Computed values

AsMgNa in P4/nmm, No. 129; Boltzmann equation in r²SCAN; share of the lattice thermal conductivity that is tunnelling between modes at 300 K by the Boltzmann equation in r2SCAN: 6 %; mean lattice thermal conductivity in r2SCAN at 300 K: 2.37 W/(m K); ratio of the best direction's lattice thermal conductivity to the worst's at 300 K by the Boltzmann equation in r2SCAN: 1.87; lattice thermal conductivity in its worst direction at 300 K by the Boltzmann equation in r2SCAN: 1.50 W/(m K); mean width of the phonons, as a share of their frequency, at 300 K by the Boltzmann equation in r2SCAN: 5.4 %
KSbSe2 in C2/c, No. 15; r²SCAN+rVV10; magnetic moment: 0.00 μB/atom
double perovskite Ba2O6SbY; r2SCAN meta-GGA; magnetic moment: 0.00 μB/atom
NaCl-type GeTh; r²SCAN+rVV10; volume: 28.0 Å³/atom [lab value: volume 27.63 Å³/atom (diffraction)]
Sr2BiI in R-3m; r²SCAN+rVV10; magnetic moment: 0.00 μB/atom
KO2Tl in R-3m, No. 166; QSGW with the vertex; band gap by QSGW with the vertex: 2.78 eV; least direct gap by QSGW with the vertex: 2.89 eV
Cs2F6Hf in P-3m1, No. 164; r²SCAN+rVV10; volume: 18.8 Å³/atom [lab value: volume 19.65 Å³/atom (diffraction)]
CsO2Sc in Fd-3m, No. 227; r2SCAN meta-GGA; volume: 22.9 Å³/atom